FeV2O4 (space group Fd-3m) | LDA | formation energy per atom -2.14 eV atom⁻¹
rhombohedral perovskite praseodymium aluminate | r2SCANh | formation energy per atom -3.59 eV atom⁻¹
Ba4LiO12Ta3 (space group P6_3mc), r2SCAN-D4 optimized structure | r²SCAN (remark: of the electrons alone, at long wavelengths) | refraction index 2.08 | optical birefringence 0.0624
spinel cadmium chromite | HSE06+D3 | highest Γ phonon frequency (with NAC) 720 cm^-1
LaTi2Al20 (space group Fd-3m) | BEEF-vdW | net magnetic moment μ 0.00 μ_B/atom
alpha-pentatantalum trisilicide | r2SCAN0 | average volume per atom 15.6 Å³/atom [measured: volume = 15.44 Å³/atom (diffraction)]
RbCoF3 (space group Pm-3m) | PBE+D3 | static k value 7.9 [measured: static permittivity = 6.14 (capacitance at 100 kHz)]
lillianite Bi2Pb3S6 | GGA-PBEsol | formation energy per atom -0.47 eV atom⁻¹
beta-lead fluoride | vdW-DF3-opt2 | calculated Eg (direct) 4.54 eV [measured: band gap = 5.84 eV (298 K, reflectance)]
kyawthuite (bismuth antimonate) | r2SCAN0 | formation energy per atom -1.48 eV atom⁻¹
Os2Sc (space group P6_3/mmc) | revPBE | net magnetic moment μ 0.00 μ_B/atom
rutile cobalt(II) fluoride | B3LYP | effective isotropic shear modulus μ 34.4 GPa | E_iso 93.1 GPa | isotropic Poisson ratio ν 0.353 | C11 118 GPa | C12 99.4 GPa | C13 82.5 GPa [measured: shear modulus = 37.71 GPa (rutile, 298 K, Hill average from single-crystal elastic constants, ultrasonic pulse), Poisson's ratio = 0.347 (rutile, 298 K, Hill average from single-crystal elastic constants, ultrasonic pulse)]